Simulation summary

Task: estimate the DFT (PBEsol) result for ordered Mg0.25Hg0.75Se (P-43m, No. 215).
Answer: volume 28 Å³/atom

Q: What does r2SCAN+D3(BJ) give for VTe2 (vanadium ditelluride) (P6_3mc, No. 186)?
A: The volume is 26 Å³/atom.
When VTe2 (C2/m) is measured, the volume is 24.47 Å³/atom (diffraction).

Q: What does HSE06 hybrid DFT give for ordered In0.75Al0.25P0.5Sb0.5 (P3m1, No. 156)?
A: The volume is 29 Å³/atom.

Task: estimate the DFT-LDA result for chalcopyrite magnesium silicon phosphide (I-42d, No. 122).
Answer: volume 20 Å³/atom
In experiments on it, the volume is 20.65 Å³/atom (diffraction).